Simulation summary

Formula  Space group  Case  Theory  Remark  Result  measured
ordered CsCl0.5Br0.5  R-3m  bromine-site iodine, 1 in 7  PBE0  -  calculated maximum gap around the Fermi energy 5.973 eV; calculated ε(lowest unoccupied) − ε(highest occupied) 5.973 eV  -
lithium niobite (LiNbO2)  Cmcm  oxygen-site nitrogen, under -1% of biaxial strain in the (11-20) plane, 25% N  DFT-PBEsol  doubtful  calculated maximum gap around the Fermi energy 0.764 eV  -
wolframite-type zinc tungsten oxide  -  -  DFT-r2SCAN  -  calculated maximum gap around the Fermi energy 3.155 eV; calculated ε(lowest unoccupied) − ε(highest occupied) 3.155 eV  -
ordered MoSe1.5Te0.5  Pmm2  neutral tellurium monovacancy, 24-atom cell  DFT (LDA)  -  calculated maximum gap around the Fermi energy 0.233 eV; calculated ε(lowest unoccupied) − ε(highest occupied) 0.233 eV  MoSe1.5Te0.5 (alloy, P63/mmc): optical gap = 1.42 eV (1 layer, photoluminescence peak)
germanium(IV) nitride (Ge3N4)  I-43d  neutral interstitial germanium, 28-atom cell  PBEsol0  -  calculated maximum gap around the Fermi energy 1.705 eV; calculated ε(lowest unoccupied) − ε(highest occupied) 1.705 eV  -
cubic disodium molybdate  -  neutral sodium monovacancy, 28-atom cell  DFT-r2SCAN  -  calculated maximum gap around the Fermi energy 4.704 eV; calculated ε(lowest unoccupied) − ε(highest occupied) 0.000 eV  undoped Na2MoO4 (Fd-3m): optical gap = 4.57 eV (absorption edge from [F(R)hv]^2 plot, UV-Vis diffuse reflectance)
ordered PbSe0.5Te0.5  R-3m  -  DFT-r2SCAN  -  calculated maximum gap around the Fermi energy 0.770 eV; calculated ε(lowest unoccupied) − ε(highest occupied) 0.770 eV  PbSe0.5Te0.5 (alloy, Fm-3m): band gap = 0.3 eV (300 K, optical gap)
Li3CrO4  Pmn21  -  AM05  -  calculated maximum gap around the Fermi energy 2.829 eV; calculated ε(lowest unoccupied) − ε(highest occupied) 0.000 eV  -